First-principles data

At the GGA-PBE level, a BeFeNi<sub>2</sub>(110) slab [P4/mmm] (slab thickness = 7.2 Å) shows a density of states within about 0.2 eV of the Fermi level of 0.776 states/eV per atom, a spin polarisation near the Fermi level of -43.99 % and a largest spin moment on one atom of 2.969 μB.
According to GGA-PBE, barium trisulfide (BaS<sub>3</sub>) [P-42<sub>1</sub>m] has a highest zone-centre vibration of the computed cell of 448.9 cm⁻¹.
Experimentally, bulk Co (A1, Fm-3m) has a band gap of 0 eV (metallic, no gap). At the GGA-PBEsol level, the (001) surface of Co [Fm-3m] (14.1 Å film) shows a calculated band gap of 0.00 eV.
At the PBE+D3(BJ) level, a neutral Te interstitial in trigonal Te [P3121] (27-atom cell, from the pure elements) shows a formation energy of 2.49 eV.
Experimentally, GaSe (phase not stated) has an ionisation energy of 5.4 eV. At the r²SCAN+D3(BJ) level, a 2D slab of 4H-gallium monoselenide (2 layers thick) shows an ionization potential of 5.71 eV.
According to GGA-PBEsol, the Ni<sub>Ir</sub> defect in γ-brass Ir<sub>2</sub>Zn<sub>11</sub> (sublattice concentration 1/4) has a lattice constant a of 8.940 Å, a mean distance from the doped site to its 12 nearest neighbours of 2.582 Å and a change in volume per atom of -1.624 %.
At the DFT-LDA level, a CdMnTe<sub>2</sub>(11-20) slab [P-3m1] (slab thickness = 4.1 Å) shows a net magnetic moment of 1.25 μB per atom.
At the GGA-PBEsol level, ordered PdGe<sub>0.5</sub>Si<sub>0.5</sub> [Pm] shows a volume of 15.2 Å³ per atom.
At the DFT-LDA level, Sn<sub>2</sub>PtS<sub>3</sub>Se<sub>3</sub> [Cm] (remark: doubtful) shows a mean electron effective mass of 0.60 electron masses.
According to MACE-MPA-0 (machine-learned potential), the S<sub>N</sub> defect in willemite-II trisilicon tetranitride (sublattice concentration 1/16) has a substitution energy of 3.23 eV.
At the PET-OMAD-S (machine-learned potential) level, the (100) surface of PdF4 [I41md] (9.9 Å film) shows a surface energy of 0.65 J/m².
According to PBE+D3(BJ), the As<sub>Se</sub> defect (site 1 of 2) in SnSSe [P3m1] (sublattice concentration 1/8) (remark: doubtful) has a substitution energy of 1.47 eV.
According to GGA-PBE, the (11-20) surface of In4AlP5 [R3m] (6.2 Å film) has a surface energy of 0.65 J/m².
Measurements on SrS (Fm-3m) find a volume of 27.14 Å³/atom (diffraction). At the PET-OMAD-S+D3(BJ) (machine-learned potential) level, B1 strontium monosulfide shows a volume of 25.6 Å³ per atom.
According to PBE+D3, the neutral Li<sub>Na</sub> defect in ordered Na<sub>0.5</sub>Li<sub>0.5</sub>Ba<sub>0.75</sub>Sr<sub>0.25</sub>H<sub>3</sub> [P-4m2] (40-atom cell, μ<sub>i</sub> = μ<sub>i</sub>(pure element)) (remark: doubtful: it includes the strain energy of another functional's geometry) has a formation energy of -0.82 eV.
As measured, SiO2 (C2/c) has a volume of 12.67 Å³/atom (298 K, diffraction). At the non-SCC DFTB (tight binding) level, moganite (silicon(IV) oxide) shows a volume of 12.5 Å³ per atom.
According to PBE+D3(BJ), ordered Al<sub>0.5</sub>In<sub>0.25</sub>Ga<sub>0.25</sub>Te<sub>0.25</sub>Se<sub>0.75</sub> [Cm] has a bulk modulus of 28 GPa.
According to revPBE, a (111)-oriented slab of Ni<sub>3</sub>Fe (around 8 angstroms thick, outermost nickel swapped out for cobalt) (remark: doubtful) has a spin polarisation near the Fermi level of -74.62 %.
According to GGA-PBE, a neutral In vacancy in InGa3N4 [Amm2] (under -0.5% of biaxial strain in the (010) plane ({110} on the underlying cubic axes), 32-atom cell) has a net spin moment of the cell of 3.001 μB and a largest spin moment on one atom of 0.470 μB.
When MoO3 (orthorhombic alpha-MoO3, Pnma) is measured, the smallest direct gap is 3.2 eV (nanostructure, diffuse reflectance spectroscopy). At the r²SCAN+rVV10 level, a 2D slab of alpha-molybdic anhydride (1L nanosheet) shows a calculated smallest direct gap of 2.888 eV.
According to GGA-PBEsol, the neutral V<sub>Si</sub> defect in ordered Ge<sub>0.5</sub>Si<sub>0.5</sub>O<sub>2</sub> [P2<sub>1</sub>/c] (supercell size: 36 atoms) has a mean outward shift of the defect site's first shell of neighbours of 0.120 Å and a largest shift of a host atom of 0.211 Å.
At the r²SCAN level, the neutral V<sub>Ga</sub> defect in ordered Ga<sub>0.125</sub>Al<sub>0.875</sub> [Cmmm] (supercell size: 32 atoms) shows a density of states within about 0.4 eV of the Fermi level of 0.377 states/eV per atom.
At the GGA-PBEsol level, Fe<sub>4</sub>Co [I4/mmm] (remark: doubtful) shows a density of states within about 0.2 eV of the Fermi level of 0.623 states/eV per atom.
According to GGA-PBEsol, a RuNiGe<sub>2</sub>(010) slab [Pmn2<sub>1</sub>] (slab thickness = 16.8 Å) has a surface energy of 2.54 J/m².
According to PBE+D3(BJ), a sheet of Hf4ZrSe10 [C2/m] (1 layer) (remark: doubtful) has a mean electron effective mass of 0.34 electron masses.
According to GGA-PBE, a rock-salt hafnium(III) nitride(001) slab (slab thickness = 4.5 Å) has a surface energy of 1.47 J/m².
In the lab, TiSi2 (Fddd) shows a work function of 4.53 eV (photoemission in ultrahigh vacuum). According to GGA-PBEsol, a C49 titanium disilicide(001) slab [Cmcm] (slab thickness = 3.6 Å) has a work function of 4.34 eV.
According to GGA-PBE, a (11-20)-oriented surface of indium mononitride (InN) (slab thickness = 7.0 Å) (remark: doubtful: it includes the strain energy of another functional's geometry) has a surface energy of 1.33 J/m².
According to optB88-vdW, the O<sub>N</sub> defect (site 4 of 4) in YSc<sub>6</sub>N<sub>7</sub> [R-3m] (4.76% O doping) has a density of states within about 0.4 eV of the Fermi level of 0.072 states/eV per atom.
At the DFT-LDA level, ordered Al<sub>0.5</sub>Ga<sub>0.5</sub>As<sub>0.75</sub>Sb<sub>0.25</sub> [Pmm2] (remark: doubtful: it includes the strain energy of another functional's geometry) shows a formation energy of -0.33 eV per atom.
According to r²SCAN, the neutral N<sub>i</sub> defect in anti-NiAs-type niobium(III) nitride (36-site supercell, μ_N at the N-rich limit) (remark: doubtful: it includes the strain energy of another functional's geometry) has a formation energy of 5.23 eV.
According to GGA-PBE, L12 Fe<sub>3</sub>Pd has a density of states within about 0.2 eV of the Fermi level of 1.143 states/eV per atom, a mean Fermi velocity of 3.028 10⁵ m/s, a spin polarisation near the Fermi level of -72.80 % and a largest spin moment on one atom of 2.734 μB.